Computed values

PBE+D3(BJ) gives WMoS3Se (Cm) (shear strain of +2.25% between the [001] and [010] directions) a total energy per atom referenced to zero strain of 2.522 meV/atom and a shear stress σ_s of 2.001 GPa.
rigid-ion Morse (force field) predicts that Ba2ZrSnO6 (P4/mmm) (under biaxial strain of -2.4% in the (110) plane) has a total energy per atom referenced to zero strain of 20.04 meV/atom and an average in-plane stress (tensile positive) of -9.809 GPa.
PBE predicts that Ge2SSe3 (C2) (under biaxial strain of +1% in the (100) plane) has a total energy per atom referenced to zero strain of 0.172 meV/atom and an average in-plane stress (tensile positive) of 0.147 GPa.
MACE-MPA-0+D3(BJ) (machine-learned potential) predicts that LiNaIn2Se4 (I-4) has a second-order elastic constant C44 of 16.53 GPa, a VRH Poisson's ratio of 0.368, a polycrystalline longitudinal sound velocity of 3.344 km s⁻¹, an isotropic aggregate V_S of 1.529 km s⁻¹ and a Debye temperature (elastic) of 169.4 K.
HSE06@PBE predicts that InGa3N4 (P-4m2) (biaxially strained by +2.4% in the (001) plane, cell otherwise fixed) has a theoretical electronic band gap of 1.76 eV. In experiments on In0.25Ga0.75N (alloy, wurtzite, P63mc), the band gap is 2.71 eV (film, spectroscopic ellipsometry).
LDA gives hcp Y (P63/mmc) (-0.75% uniaxial strain along [11-20]) an electronic DOS in a window of about ±0.2 eV centered on the Fermi energy of 1.903 states/eV per atom, an average band velocity magnitude at E_F of 2.598 10⁵ m/s, a total energy per atom referenced to zero strain of 0.327 meV/atom and a uniaxial tensile stress (negative in compression) of -0.491 GPa.
PBE gives Ni (Fm-3m) an electronic DOS in a window of about ±0.2 eV centered on the Fermi energy of 1.699 states/eV per atom, an average band velocity magnitude at E_F of 2.813 10⁵ m/s, a spin polarization ratio near the Fermi energy of -79.57 % and a highest spin moment of any atom of 0.674 μB. Experiment gives it an ordered moment of 0.6 μB (for Ni, reduced to saturation at 0 K).
PBE predicts that TiSiC2 (P6_3mc) has a wavenumber of the lowest-lying optical phonon at the Brillouin zone centre (negative if imaginary) of 81.67 cm-1.